Computed values

With SevenNet-0 (machine-learned potential), we obtain for ordered Ca0.5Sr0.5HfO3 (#123) a volume of 14.0 Å³ per atom.

Calculations on TiTa2Ni3 (#147) with DFT-PBE yield a volume of 14.1 Å³ per atom.

With DFT (r2SCAN), we obtain for a 2D sheet of H2FeO2 (+1% biaxial strain in its plane) a height between the outermost atoms of 3.938 Å, a shortest distance from Fe to its first shell of neighbours of 2.135 Å and a longest distance from Fe to its first shell of neighbours of 2.135 Å.

With DFT-PBE, we obtain for BeZnSeTe (#156) (+0.75% biaxial strain in the (0001) plane) an energy relative to the unstrained cell of 0.950 meV/atom and a mean in-plane stress, positive in tension of 0.932 GPa.

Calculations on MgFe2B2 (I4/mmm) with PET-OMat-S (machine-learned potential) (remark: not the ground state) yield a formation energy of -0.17 eV per atom.

Calculations on In2GaSb2As (#156) with PET-OMat-S (machine-learned potential) yield a bulk modulus of 40 GPa.

Experiment gives NaBa3Ru2O9 (P63/mmc) a volume of 14.40 Å³/atom (293 K, diffraction). Calculations on 6H-perovskite NaBa3Ru2O9 with MACE-MPA-0 (machine-learned potential) (remark: not the ground state) yield a volume of 15.1 Å³ per atom.

With MACE-MPA-0 (machine-learned potential), we obtain for Sc2ZnO4 (Fd-3m) a shear modulus (Hill average) of 70.01 GPa, a Young's modulus (Hill average) of 183.0 GPa, an elastic constant C11 of 224.4 GPa, an elastic constant C12 of 124.5 GPa, an elastic constant C44 of 87.81 GPa and a Poisson's ratio (Hill average) of 0.307.

Calculations on HfSiC2 (#186) (-0.75% biaxial strain in the (0001) plane) with DFT-PBEsol yield a volume of 12.9 Å³ per atom.

With EAM (force field), we obtain for Fe3Co2 (C2/m) a shear modulus (Hill average) of 70.97 GPa and a Young's modulus (Hill average) of 188.7 GPa.

In experiments on KYS2 (R-3m), the band gap is 4.01 eV (doped, band edge in photoluminescence excitation). Calculations on KYS2 (#166) with HSE06@PBE yield a calculated band gap of 3.41 eV.

Calculations on Cs2LiBiBr6 (#225) (+0.5% uniaxial strain along [111]) with GLLB-SC (remark: doubtful) yield a mean electron effective mass of 0.56 electron masses.

Calculations on strontium hydride (#62) (on the lattice of BaH2) with HSE06@PBE yield a calculated band gap of 4.11 eV.

With Tersoff (force field), we obtain for silicon dicarbide (#164) (+1% biaxial strain in the (0001) plane) an energy relative to the unstrained cell of 29.48 meV/atom and a mean in-plane stress, positive in tension of 32.77 GPa.

With DFT-PBE, we obtain for LaScAl2O6 (#121) a hole mass (harmonic mean over directions) of 1.065 m_e.

In experiments on unstrained SiO2 (P42/mnm), the optical gap is 8.75 eV (single crystal, 290 K, optical absorption threshold). Calculations on silica (#46) (-1% biaxial strain in the (001) plane) with RPBE yield a calculated smallest direct gap of 5.953 eV.